{"compound": "xenotime-type LuPO₄", "experimental value": "optical gap = 8.6 eV (host exciton creation energy)", "method": "HSEsol", "computed electronic band gap [eV]": 8.07}
{"compound": "GaVO₄", "space_group": "Cmcm, orthorhombic", "system": "wavelength: 168", "method": "HSE06 with independent particles, at long wavelengths", "long-wavelength refractive index (HSE06-IPA)": 2.01, "HSE06 independent-particle birefringence in the long-wavelength limit": 0.092}